DFT results

hcp ruthenium by rVV10 -> elastic stiffness constant C33 608 GPa, elastic stiffness constant C44 176 GPa, elastic stiffness constant C66 183 GPa; vs measured: C33 624 GPa (hcp, 300 K), C44 181 GPa (hexagonal, single crystal, 298 K), C66 187.5 GPa (hcp, 300 K)
theta-copper dialuminide (I4/mcm) by LDA -> elastic stiffness constant C33 202 GPa, elastic stiffness constant C44 30.9 GPa, elastic stiffness constant C66 51.1 GPa
B1 potassium bromide by optB86b-vdW -> elastic stiffness constant C33 41.8 GPa, elastic stiffness constant C44 4.8 GPa, elastic stiffness constant C66 4.8 GPa; vs measured: C44 5.08 GPa (B1, single crystal, 298 K, adiabatic)
bcc iron (Im-3m) by BLYP -> elastic stiffness constant C33 240 GPa, elastic stiffness constant C44 72.6 GPa, elastic stiffness constant C66 72.6 GPa; vs measured: C44 116 GPa (α (ferrite), single crystal)
huntite-type YAB by BLYP -> elastic stiffness constant C33 247 GPa, elastic stiffness constant C44 65.7 GPa, elastic stiffness constant C66 94.4 GPa; vs measured: C33 270.9 GPa (295 K, ultrasonic pulse-echo), C44 74.9 GPa (295 K, ultrasonic pulse-echo)
AlTi2C MAX phase by HSE06+D3 -> elastic stiffness constant C33 340 GPa, elastic stiffness constant C44 143 GPa, elastic stiffness constant C66 149 GPa
Ni3Ce7 (P63mc) by revPBE+D3 (remark: it relaxed far from the starting structure) -> elastic stiffness constant C33 95.3 GPa, elastic stiffness constant C44 17.4 GPa, elastic stiffness constant C66 14.6 GPa
barium-I by revPBE -> elastic stiffness constant C33 10.8 GPa, elastic stiffness constant C44 9.6 GPa, elastic stiffness constant C66 9.6 GPa; vs measured: C44 10 GPa (bcc)
hcp technetium by RPBE -> elastic stiffness constant C33 524 GPa, elastic stiffness constant C44 114 GPa, elastic stiffness constant C66 122 GPa
scheelite-type lead molybdate by LDA -> elastic stiffness constant C33 104 GPa, elastic stiffness constant C44 26.9 GPa, elastic stiffness constant C66 47.1 GPa; vs measured: C33 92 GPa (ultrasound velocities), C44 26.4 GPa (wulfenite, single crystal, 298 K), C66 35.4 GPa (single crystal, 293 K)
zircon-type cerium vanadate by vdW-DF3-opt2 -> elastic stiffness constant C33 288 GPa, elastic stiffness constant C44 39.5 GPa, elastic stiffness constant C66 10.7 GPa
hcp Ho (P63/mmc) by PBEsol -> elastic stiffness constant C33 91.3 GPa, elastic stiffness constant C44 27.5 GPa, elastic stiffness constant C66 27.8 GPa; vs measured: C33 77.6 GPa (hcp, single crystal, 300 K), C44 25.9 GPa (single crystal)